{"formula": "LuIn2GaO6", "sg": "R3, #146", "xc": "LDA", "ρ_calc [g/cm^3]": 8.086, "nearest-neighbor distance averaged over all atoms [angstrom]": 2.036, "length of lattice vector a [angstrom]": 5.363, "unit cell dimension c [angstrom]": 14.11, "⟨d_NN⟩ (Lu site, 6-fold coordination) [angstrom]": 2.184}
{"formula": "6R-calcium disilicide", "sg": "R-3m, #166", "case": "R-3m starting geometry (form 2)", "xc": "PBE", "average DOS within approximately ±0.2 eV of the Fermi level [states/eV per atom]": 0.171}
{"formula": "MgZn3Te4", "sg": "Amm2", "case": "+0.75% biaxial strain in the (001) plane", "xc": "r²SCAN", "total energy per atom referenced to zero strain [meV atom⁻¹]": 0.573, "⟨σ_∥⟩ (tension positive) [GPa]": 0.430}
{"formula": "Nb2MoS5Se", "case": "sheet", "xc": "GFN1-xTB (tight binding)", "average DOS within approximately ±0.2 eV of the Fermi level [states/eV per atom]": 1.044}
{"formula": "nickel thiophosphate", "sg": "C2/m, #12", "case": "-0.75% (001) biaxial strain", "xc": "rVV10", "atomic volume [Å³ per atom]": 19}
{"formula": "C54 titanium disilicide", "sg": "Fddd, #70", "case": "uniaxial ε_[010] = +2.4%, ε_⊥ = 0", "xc": "PET-MAD-S 1.6 (machine-learned potential)", "total energy per atom referenced to zero strain [meV atom⁻¹]": 6.212, "tension-positive uniaxial stress [GPa]": 5.719}
{"formula": "cubic SrTiO3", "sg": "Pm-3m", "case": "-2.4% uniaxial strain along [111]", "observed": "unstrained SrTiO3 (Pm-3m): smallest direct gap 3.85 eV (spectroscopic ellipsometry at room temperature)", "xc": "GW (G0W0@PBEsol)", "calculated min. direct gap [eV]": 3.613}
{"formula": "Ag3Cd", "sg": "Pnnm", "case": "-0.5% biaxial strain in the (100) plane", "xc": "PBE", "atomic volume [Å³ per atom]": 19}
{"formula": "CdZn5STe5", "sg": "P3m1, #156", "xc": "PBE", "remark": "doubtful: it includes the strain energy of another functional's geometry", "formation energy [eV/atom]": -0.4}
{"formula": "Sr2HgOsO6", "sg": "Fm-3m, #225", "xc": "AM05", "magnetic moment [μB per atom]": 0.2}
{"formula": "Cu2CdSiO4", "sg": "P-3m1", "xc": "MACE-MPA-0 (machine-learned potential)", "bulk modulus B [GPa]": 114}
{"formula": "HfZrTi2O8", "sg": "C222, #21", "xc": "PBE", "remark": "doubtful", "electron band mass [mₑ]": 0.80}
{"formula": "SnSiO4", "sg": "Cmmm, #65", "xc": "HSE06", "calculated energy gap [eV]": 4.3}
{"formula": "zirconium orthosilicate", "sg": "F-43m, #216", "case": "lattice parameters set to TiSiO4 values", "xc": "PBEsol", "nearest-neighbor distance averaged over all atoms [angstrom]": 1.614, "⟨d_NN⟩ (Zr site, 4-fold coordination) [angstrom]": 1.860}
{"formula": "NbWS4", "sg": "P-6m2, #187", "xc": "vdW-DF-cx", "remark": "doubtful: it includes the strain energy of another functional's geometry", "formation energy [eV/atom]": -1.3}
{"formula": "Ge2Bi2Te5", "sg": "R3m, #160", "case": "+1% (0001) biaxial strain", "xc": "rev-vdW-DF2", "atomic volume [Å³ per atom]": 32}
{"formula": "carbon", "sg": "Fd-3m, #227", "case": "-1% (111) biaxial strain", "xc": "PET-OMat-S (machine-learned potential)", "lowest zone-center optical phonon frequency (negative if imaginary) [1/cm]": 1250}
{"formula": "Ge5Si3", "sg": "Cm", "case": "+1% biaxial strain in the (001) plane", "xc": "Tersoff (force field)", "total energy per atom referenced to zero strain [meV atom⁻¹]": 2.327, "⟨σ_∥⟩ (tension positive) [GPa]": 1.704}
{"formula": "CeCu2SiGe", "sg": "I4mm, #107", "case": "+0.8% (100) biaxial strain", "xc": "PET-OMat-S (machine-learned potential)", "atomic volume [Å³ per atom]": 17}
{"formula": "TaNbMo2S8", "sg": "Pm, #6", "xc": "r2SCAN+D3(BJ)", "average DOS within approximately ±0.4 eV of the Fermi level [states/eV per atom]": 0.463}
{"formula": "Ge2TeSe", "sg": "R3m", "case": "-3% biaxial strain in the (0001) plane, other dimensions held", "xc": "PBE0", "calculated min. direct gap [eV]": 0.831}
{"formula": "Sb", "sg": "Pm-3m", "observed": "volume 31.55 Å³/atom (diffraction)", "xc": "PET-MAD-S 1.6 (machine-learned potential)", "atomic volume [Å³ per atom]": 29}
{"formula": "stannic oxide", "sg": "P-3m1, #164", "observed": "SnO2 (P42/mnm): band gap 3.47 eV (298 K)", "xc": "GW (G0W0@PBEsol)", "calculated energy gap [eV]": 3.2}
{"formula": "Mo2SSe2Te", "sg": "P21/m, #11", "case": "+2.4% (001) biaxial strain", "xc": "HSE06@PBE", "calculated min. direct gap [eV]": 1.660}